How well do first-principles methods describe C10H4Cl2N4S4 (P21/c)?

Volume
- calculated, HSE06+D3: 14.74 Å³/atom
- calculated, r2SCAN+rVV10: 13.69 Å³/atom
- calculated, rVV10: 13.83 Å³/atom
- calculated, PET-OMat-S+D3(BJ) (machine-learned potential): 13.86 Å³/atom
- calculated, r2SCAN+D3(BJ)-ATM: 14.04 Å³/atom
- calculated, r2SCAN+D3(BJ): 13.88 Å³/atom
- lab: 14.43 Å³/atom (293 K, diffraction)